compound, space group, system, functional, result, experiment
La₄NiPdSn₈, "Cm, #8", -, MACE-MPA-0 (machine-learned potential), VRH shear modulus G 34.37 GPa; Young's modulus (Voigt–Reuss–Hill average) 87.75 GPa; Hill-averaged Poisson ratio 0.277; longitudinal wave velocity of the polycrystalline aggregate 3.890 km s⁻¹; polycrystalline transverse sound velocity 2.162 km s⁻¹; θD^el 239.1 K, -
Pb₄SnSTe₄, "I4/mmm, #139", -2.4% axial strain in the [001] direction, HSE06, calculated band gap Eg 0.6 eV, -
C₁₄H₈Se₂, "Pbca, #61", at 4 GPa, rVV10, hole eff. mass (directional harmonic avg.) 1.008 m_0, -
Si5H10N2Te2, C2/c, at 6 GPa, rVV10, atomic volume 12 Å³/atom, -
ZnTlN₃O₆, "R3, #146", -, HSE06, atomic volume 13 Å³/atom, -
LiNi5, R32, -, LAK, DOS near EF (about ±0.2 eV) 0.855 states/eV per atom; degree of spin polarisation around EF -71.32 %; maximum site-projected spin moment 0.769 Bohr magnetons, -
WCr₂PtC, "P4/mmm, #123", in the WCr₂PtN lattice, HSE03, maximum site-projected spin moment 2.598 Bohr magnetons, -
1T-PtSe₂, -, +0.75% (0001) biaxial strain, LDA, softest optical mode frequency at q = 0 (negative if unstable) 162.2 cm-1, -
SnPt₂S₄Se₂, "P3m1, #156", -, r²SCANh, calculated band gap Eg 1.4 eV, -
IrBiTe, "Pmn2₁, #31", -, PBEsol, formation energy from the elements -0.2 eV atom⁻¹, -
NbSe₃, "P2₁/m, #11", -, r²SCAN+D3(BJ), average distance from the Se site to its first coordination shell 2.658 Å, -
C₂₄H₁₈N₆, "P-1, #2", at 1 GPa, PET-OMAD-S+D3(BJ) (machine-learned potential), softest optical mode frequency at q = 0 (negative if unstable) 60.88 cm-1, -
Sc₂InSbO₆, "R3, #146", -, TASK, me* 1.87 m_0, -
RhAg3Cu4, Pmm2, -, PBEsol, DOS near EF (about ±0.2 eV) 0.481 states/eV per atom, -
open-framework Si (Si24), -, +1.6% axial strain in the [001] direction, HSE06, lattice constant a 3.812 Å; unit-cell edge length b 10.65 Å; c lattice constant 12.87 Å; theoretical density 2.142 g/cm3; nearest-neighbor distance averaged over all atoms 2.339 Å; shortest center-to-vertex distance in the Si coordination polyhedron 2.332 Å, "Si (Cmcm): a = 3.818, b = 10.692, c = 12.637 Å (powder X-ray diffraction, on the paper's own axes); unstrained Si (Si24, Cmcm): density = 2.163 g/cm³"
SnS₂, -, "two-dimensional structure, in-plane εxx = εyy = +2%", PBEsol, E_vac − E_VBM 6.9 eV, -